Q: What does r2SCAN+U give for CaSO4 (I41/a)?
A: The formation enthalpy is -2.44 eV/atom.
Experiment gives CaSO4 (Cmcm) a formation enthalpy of -1434 kJ/mol (high-temperature oxide melt solution calorimetry).

Q: What does r2SCAN+rVV10 give for Rb2MgI4 (I4/mmm)?
A: The formation enthalpy is -1.47 eV/atom.

Task: estimate the r2SCAN+rVV10 result for TlInS2-II.
Answer: computed bandgap energy 0.89 eV
As measured, TlInS2 (C2/c) has a band gap of 2.2 eV (indirect).

Q: What does r2SCAN meta-GGA give for GdWB (P-62m)?
A: The volume is 16.6 A^3/atom.

Q: What does HSE06 hybrid DFT give for Cs2LiAs (Cmcm)?
A: The computed minimum direct band gap is 1.43 eV.

Q: What does GGA-PBE give for SiB6 (R-3m)?
A: The formation enthalpy is 0.06 eV/atom.
Experimentally, SiB6 (phase not stated) has a formation enthalpy of -122 kJ/mol.

Task: estimate the r2SCAN linear response result for PbBiCuFe2Se6 (Cm).
Answer: magnon bandwidth from linear-response theory 134 meV, Weiss temperature from linear-response exchange parameters -935 K and spin-wave velocity (linear response) 58.3 km s⁻¹

Task: estimate the r2SCAN+rVV10 result for Na3TlBr4 (Pm-3m).
Answer: mass per unit volume 4.17 g/cm3, formation energy ΔE_cp relative to the most competing phases 68 meV/atom and cohesive energy 2.98 eV/atom

Task: estimate the r2SCAN meta-GGA result for NbBe5 (P6/mmm).
Answer: formation enthalpy -0.21 eV/atom

Task: estimate the HSE06 hybrid DFT result for MnF4 (P-1).
Answer: volume 12.7 A^3/atom

Q: What does r2SCAN+rVV10 give for TlCuF5 (C2/c)?
A: The current spin polarization along the optimal direction is 0.0 %, the maximum altermagnetic spin splitting is 0.00 eV, the average altermagnetic spin splitting is 0.000 eV and the energy of the lowest non-altermagnetic order relative to the lowest altermagnetic order is -0.7 meV per magnetic atom.

Q: What does a fit to the RPA's screening (on r2SCAN's bands) give for Cs2Si2S5 (I-42m)?
A: The range-separation parameter is 1.19 Å⁻¹.

Q: What does r2SCAN+rVV10 give for K2NiBr3Cl (Immm)?
A: The mass per unit volume is 3.52 g/cm3, the formation energy ΔE_cp relative to the most competing phases is 20 meV/atom and the cohesive energy is 3.29 eV/atom.

Task: estimate the GGA-PBE result for Cs4PtTl4 (P-43m).
Answer: net magnetization 0.00 μB/atom

Q: What does r2SCAN+U give for Mg2MnWO6 (P-1)?
A: The formation enthalpy is -2.54 eV/atom.

Q: What does r2SCAN meta-GGA give for YZnGe (P63/mmc)?
A: The volume is 20.2 A^3/atom.